PBEsol gives monoclinic Hf$_{2}$ZrGeO$_{8}$ (C2/m, monoclinic) a mass per unit volume of 8.593 g cm⁻³, a mean nearest-neighbour (NN) spacing of 2.032 angstrom, an a-axis length of 12.38 angstrom, a cell parameter along the b axis of 3.459 angstrom, a unit-cell parameter c of 5.915 angstrom and an angle β between the conventional lattice vectors a and c of 98.08 °.
Experimentally, TlBiS2 (R-3m) has a bulk modulus of 37.6 GPa. LDA gives hexagonal thallium bismuth sulfide TlBiS$_{2}$ (P6$_{3}$/mmc, hexagonal) an incompressibility of 52 GPa.